First-principles data

Task: estimate the optB88-vdW result for cubic perovskite YAlO3 (remark: without LO-TO splitting).
Answer: highest Γ-point phonon frequency 778 1/cm

Task: estimate the DFT-PBE result for Hg1 Pt2 Ti1 [#225] (remark: without LO-TO splitting).
Answer: highest Γ-point phonon frequency 149 1/cm

Q: What does DFT (LDA) give for wurtzite CdS [#186] (+4.5% shear strain between [11-20] and [0001]) (remark: without LO-TO splitting)?
A: The highest Γ-point phonon frequency is 306 1/cm.
In the lab, CdS (F-43m) shows a highest zone-centre phonon of 246 cm⁻¹ (film, 4.1 nm, 100 K, in situ resonant Raman).

Task: estimate the MACE-MPA-0 (machine-learned potential) result for Tl3Cu5O4 [C2] (remark: without LO-TO splitting).
Answer: highest Γ-point phonon frequency 631 1/cm

Q: What does DFT-PBEsol give for Ru2 Si2 Y1 [#139] (remark: without LO-TO splitting)?
A: The highest Γ-point phonon frequency is 403 1/cm.

Task: estimate the SevenNet-l3i5+D3(BJ) (machine-learned potential) result for Cu2 Ga1 In1 O4 [#187] (+1.5% uniaxial strain along [0001], other dimensions held) (remark: without LO-TO splitting).
Answer: highest Γ-point phonon frequency 678 1/cm

Task: estimate the PET-OMat-S (machine-learned potential) result for InGa2P2Sb [I-4m2] (remark: without LO-TO splitting).
Answer: highest Γ-point phonon frequency 315 1/cm

Task: estimate the MACE-MPA-0 (machine-learned potential) result for Pb1 Si4 [#119] (remark: without LO-TO splitting).
Answer: highest Γ-point phonon frequency 398 1/cm